YScGaN$_3$ in Cm was studied in PBEsol, where its mean electron mass equals 0.29 electron masses.
Within PET-OMat-S (machine-learned potential), Na2Zn2CSe in P4mm is found to have an energy of formation of -0.03 eV per atom.
Within PBE, Cu3PSb in Pmm2 is found to have an energy of formation of 0.17 eV per atom.
HfAuTeSe in R3m (P = 8 GPa) was studied in PBE, where its density of states within about 0.2 eV of the Fermi level equals 0.585 states/eV per atom and its mean Fermi velocity equals 5.066 10⁵ m/s.
TaRe in Cmmm was studied in LDA, where its energy of formation equals -0.19 eV per atom.
NiPt in P-6m2 was studied in PBEsol, where its energy of formation equals -0.01 eV per atom. Measurements on NiPt (P4/mmm) find a formation enthalpy of -19 kJ/mol (298 K, calorimetry).
CuAu-ordered In$_{0.5}$Ga$_{0.5}$Sb in P$\bar{4}$m2 was studied in PET-MAD-S 1.6 (machine-learned potential), where its energy relative to the R-3m structure equals -237.8 meV/atom.
Within HSE06, a two-dimensional structure of MnI$_2$ (with the lattice vectors of MgI$_2$) is found to have a calculated band gap of 3.25 eV.
SnSi$_2$CGe$_2$ in Imm2 (applied [001]–[100] shear of +4.5%) was studied in PW91, where its calculated band gap equals 0.00 eV.
ordered MgSn$_{0.5}$Si$_{0.5}$O$_3$ in R3 (+3% (0001) biaxial strain, out-of-plane dimension fixed) was studied in PBEsol+D3(BJ), where its calculated smallest direct gap equals 3.225 eV.
NaLi$_2$Bi$_3$S$_6$ in C2/m ((010) biaxial strain, ε = -1.5%) was studied in PBE, where its lowest optical phonon at the zone centre (negative if imaginary) equals 48.29 cm⁻¹, its mean electronic relative permittivity equals 9.219 and its long-wavelength refractive index (mean over directions) equals 3.036.
Within r2SCAN, ordered Cd$_{0.5}$Zn$_{0.5}$S$_{0.75}$Se$_{0.25}$ in R3m (-1.5% [0001] uniaxial strain) is found to have a mean electron mass of 0.16 electron masses.
matlockite-type SrFCl in P4/nmm (+3% uniaxial strain along [100]) was studied in PBEsol, where its lattice constant c equals 6.815 Å, its density equals 4.022 g/cm³, its mean distance to the nearest neighbour equals 2.648 Å, its shortest distance from Cl to its first shell of neighbours equals 3.022 Å, its longest distance from Cl to its first shell of neighbours equals 3.534 Å and its mean transverse strain equals -0.825 %. When unstrained SrFCl (P4/nmm) is measured, a = 4.126, c = 6.958 Å.
La$_2$RuAlO$_6$ in P4/mmm was studied in PBE, where its density of states within about 0.2 eV of the Fermi level equals 0.296 states/eV per atom and its spin polarisation near the Fermi level equals -23.88 %.
A two-dimensional structure of MoReS$_4$ (isotropic in-plane strain of +1.5%) was studied in PBEsol, where its work function equals 4.46 eV.
KMgNiO$_6$I in P312 (+3.6% (0001) biaxial strain, out-of-plane dimension fixed) was studied in mBJ, where its mean electron mass equals 1.26 electron masses.
ScAu2 in I4/mmm was studied in PBE, where its volume equals 18.7 Å³ per atom.
TaNbSeSTe2 in P3m1 was studied in r2SCAN+D3(BJ), where its lattice constant a equals 3.533 Å, its lattice constant c equals 26.65 Å, its density equals 7.379 g/cm³, its mean distance to the nearest neighbour equals 2.620 Å, its shortest distance from S to its first shell of neighbours equals 2.473 Å and its longest distance from S to its first shell of neighbours equals 2.477 Å.
Within GFN1-xTB (tight binding), wurtzite Si$_{0.5}$Ge$_{0.5}$ is found to have a calculated band gap of 0.46 eV. Measurements on Si0.5Ge0.5 (alloy, amorphous) find an optical gap of 1.43 eV (film, hydrogenated a-Si,Ge:H, about 50 at.% Ge, magnetron sputtered, Tauc plot).
hcp Al ((0001) biaxial strain, ε = +0.5%) was studied in EAM (force field), where its lowest optical phonon at the zone centre (negative if imaginary) equals 119.0 cm⁻¹.
Within PET-OMAD-S (machine-learned potential), Hf2NbMoN4 in P-6m2 (remark: without LO-TO splitting) is found to have a top optical phonon of 618 cm⁻¹.
Within PBE, Ca3MgNi14 in R3m is found to have a net moment of 0.26 μB per atom.
ordered BeHf$_{0.25}$Ti$_{0.75}$Si in P2/m was studied in PBEsol, where its volume equals 12.8 Å³ per atom.
Within PBEsol, Rh3Al in P-6m2 (on the lattice of Co3Al) is found to have a calculated band gap of 0.00 eV.